Computed values

Compound; Space group; System; observed; Functional; Remark; Average volume per atom [Å^3/atom]
cubic Li3Bi; Fm-3m; -2.25% uniaxial strain along [111]; -; PET-OMat-S (machine-learned potential); -; 19
24R-SiC; -; (0001) in-plane biaxial strain of +1.2%; unstrained SiC (24-layer polytype, R3m): volume = 10.37 Å³/atom (diffraction); Tersoff (force field); -; 10
PtRuNi2Si4; #6; -; -; DFT-PBE; -; 13
CuInF4; Cmmm; -; -; DFT-PBEsol; -; 14
AlIn; #187; -; -; PBE+D3; -; 22
sphalerite (ZnS); -; -; volume = 19.78 Å³/atom (diffraction); Stillinger-Weber (force field); -; 20
Ba2GeTe3; P-3m1; -; -; DFT-PBE; -; 38
HfNbTi2Si4; Pmmm; at 2 GPa; -; DFT-PBE; -; 16
NaSH; #129; -; -; DFT (LDA); -; 17
MgPt3N3F3; #6; -; -; PET-MAD-S 1.6 (machine-learned potential); -; 14
SrFe2Mn2O8; R-3; -; -; PBE+U; -; 14
wurtzite GaN; P63mc; +2% biaxial strain in the (0001) plane; unstrained GaN (P63mc): volume = 11.52 Å³/atom (diffraction); Stillinger-Weber (force field); -; 12
MgInP2C2; #25; -; -; DFT-PBEsol; -; 17
CaPd2Ge2; I4/mmm; -; -; DFT-PBEsol; -; 18
MoSSe; #187; -; -; GFN1-xTB (tight binding); doubtful: it relaxed to a cell whose proportions differ from the given one's by over 8%; 19
WO3; P4/nmm; -; volume = 13.83 Å³/atom (diffraction); DFT-r2SCAN; -; 14